First-principles data

Formula  Symmetry  System  experiment  Theory  Remark  Result
FeMnNi2  Pmm2  -3.6% uniaxial strain along [100]  -  DFT (PBEsol)  doubtful  magnetization M 0.98 μB/atom
INa3S  Pm-3m  started as Pm-3m  -  HSE06 hybrid DFT  -  computed electronic band gap 3.47 eV
WHfTe4  -  sheet  -  r2SCAN meta-GGA  -  electronic DOS in a window of about ±0.2 eV centered on the Fermi energy 0.586 states/eV per atom
GeO8Si2Sn  Pmmm  -  -  DFT (PBEsol)  -  polycrystalline transverse sound velocity 4.975 km s⁻¹; elastic-constant Debye temperature T_D 780.6 K
YCuSe2  P21/c  -1.5% biaxial strain in the (100) plane  -  DFT (PBEsol)  -  electron effective mass 0.25 m0
AlCHfNb  P-3m1  -  -  PET-MAD-S 1.6 (machine-learned potential)  -  minimum optical phonon frequency ω_min at the Γ point (imaginary modes negative) 71.10 1/cm
AlGaLuN3  Imm2  -  -  PBE0@PBE  -  computed direct gap E_g,dir 3.391 eV
berlinite AlPO4  P3121  +1% biaxial strain in the (0001) plane  unstrained AlPO4 (P3121): volume = 12.86 Å³/atom (diffraction)  DFT (PBE)  -  mean atomic volume 14.0 Å^3/atom
B2NAs  R3m  -  -  MACE-MPA-0 (machine-learned potential)  -  minimum optical phonon frequency ω_min at the Γ point (imaginary modes negative) 256.7 1/cm
BaO2SV  Pmm2  spins alternating (001) planes  -  DFT (PBEsol)  -  magnetization M 0.00 μB/atom
GeN8Si4Sn  Pm  -  -  GFN1-xTB (tight binding)  -  aggregate compressional wave velocity V_P 7.415 km s⁻¹; polycrystalline transverse sound velocity 3.963 km s⁻¹; elastic-constant Debye temperature T_D 579.1 K
Ge4S7Se  P3m1  -  -  PBE+D3(BJ)  -  density ρ 4.170 g cm⁻³; average nearest-neighbor distance 2.429 Å; cell length a 3.431 Å; c-axis length 23.19 Å; average nearest-neighbor distance at the 6-coordinate Ge site 2.434 Å
AsB4P2Sb  Pmm2  +1% uniaxial strain along [001]  -  DFT (PBEsol)  -  mean atomic volume 13.6 Å^3/atom
AlN3Sc2  P-3m1  +1% uniaxial strain along [11-20]  -  PET-MAD-S 1.6 (machine-learned potential)  -  E(ε) − E(0) 1.228 meV per atom; uniaxial stress (tension positive) 3.797 GPa
Ga3N5Y2  I4/mmm  -  -  DFT (PBEsol)  -  electron effective mass 0.22 m0
Ce2AsN2  I4/mmm  at 2 GPa  -  CHGNet 0.3.0 (machine-learned potential)  -  mean atomic volume 18.3 Å^3/atom
Se4SnZr  -  two-dimensional crystal, +2% uniaxial strain in its plane, at right angles to a shortest lattice vector, other dimensions held  -  DFT (PBEsol)  -  electronic DOS in a window of about ±0.2 eV centered on the Fermi energy 0.196 states/eV per atom; E(ε) − E(0) 2.621 meV per atom; uniaxial stress (tension positive) 1.045 N/m
AsClCuGa  I212121  -  -  DFT (PBE)  -  mean atomic volume 23.4 Å^3/atom
As3Ga2In  Imm2  +0.5% biaxial strain in the (010) plane  -  MACE-MPA-0 (machine-learned potential)  -  E(ε) − E(0) 0.439 meV per atom; mean in-plane stress σ_∥ (positive = tensile) 0.551 GPa
hexagonal NW  P-6m2  -  density = 15.94 g/cm³ (hexagonal), a = 2.893, c = 2.826 Å (simple hexagonal, 298 K)  DFT (PBE)  -  density ρ 15.83 g cm⁻³; average nearest-neighbor distance 2.205 Å; cell length a 2.871 Å; c-axis length 2.908 Å; average nearest-neighbor distance at the 6-coordinate W site 2.205 Å
LiNa2S3  Amm2  -  -  DFT (PBEsol)  -  longest S bond length in the first coordination shell 2.153 Å
C6Co6Fe6Ho  R-3m  -  -  DFT (PBE)  -  cell length a 9.177 Å; c-axis length 7.367 Å
HfS2Se6Sn3  P3m1  -  -  GLLB-SC  -  electron effective mass 0.51 m0
As2NiO6  P-31m  +1% biaxial strain in the (0001) plane  unstrained As2NiO6 (P-31m): a = 4.758, c = 4.435 Å (neutron powder diffraction)  DFT (PBE)  -  cell length a 4.904 Å; c-axis length 4.455 Å; density ρ 5.450 g cm⁻³; average nearest-neighbor distance 1.905 Å; shortest O–neighbor distance in the first coordination shell 1.875 Å; longest O bond length in the first coordination shell 1.875 Å
ordered WS0.5Se1.5  -  two-dimensional crystal, +1% uniaxial strain in its plane, at right angles to a shortest lattice vector  -  HSE06@PBE  -  computed electronic band gap 2.04 eV
AgHINa  P4mm  -  -  DFT (PBE)  without LO-TO splitting  ω_max(Γ) 846 1/cm
Al2HfO6Zn  P-3m1  -  -  MACE-MPA-0+D3(BJ) (machine-learned potential)  -  bulk modulus B 130 GPa
B-Ta2O5  C2/c  -  Ta2O5 (phase not stated): band gap = 4.2 eV (300 K)  DFT (PBE)  -  computed electronic band gap 3.08 eV
FeMoNi2  Pmmm  +2% biaxial strain in the (001) plane  -  DFT (PBEsol)  -  cell length a 2.594 Å; unit-cell parameter b 3.745 Å; c-axis length 4.952 Å; density ρ 9.291 g cm⁻³; average nearest-neighbor distance 2.443 Å; shortest Fe–neighbor distance in the first coordination shell 2.476 Å
Se4SnTi  P2/m  -1% biaxial strain in the (100) plane  -  DFT-LDA  -  electronic DOS in a window of about ±0.2 eV centered on the Fermi energy 0.293 states/eV per atom; E(ε) − E(0) 1.328 meV per atom; mean in-plane stress σ_∥ (positive = tensile) -0.964 GPa
MnRu4  R-3m  at 4.5 GPa  -  MACE-MPA-0 (machine-learned potential)  -  mean atomic volume 13.3 Å^3/atom
Hf2Si4TaTi  Pmmm  at 12 GPa  -  DFT (PBE)  -  electronic DOS in a window of about ±0.2 eV centered on the Fermi energy 0.487 states/eV per atom